With GGA-PBE, we obtain for Mg3ZnO4 (Pm-3m) (-3% uniaxial strain along [111]) a volume of 10 Å³ per atom.

Calculations on Zn17Lu2 (R-3m) ((0001)-plane biaxial strain: +2.4%) with GGA-PBEsol yield a volume of 15 Å³ per atom. In the lab, unstrained Zn17Lu2 (R-3m) shows a volume of 15.85 Å³/atom (diffraction).

Calculations on B2 PtTi with PET-OMat-S (machine-learned potential) yield a volume of 16 Å³ per atom. In experiments on PtTi (Pm-3m), the volume is 16.26 Å³/atom (diffraction).

Calculations on ScAuO2 (R-3m) with PET-OMAD-S (machine-learned potential) yield a volume of 14 Å³ per atom.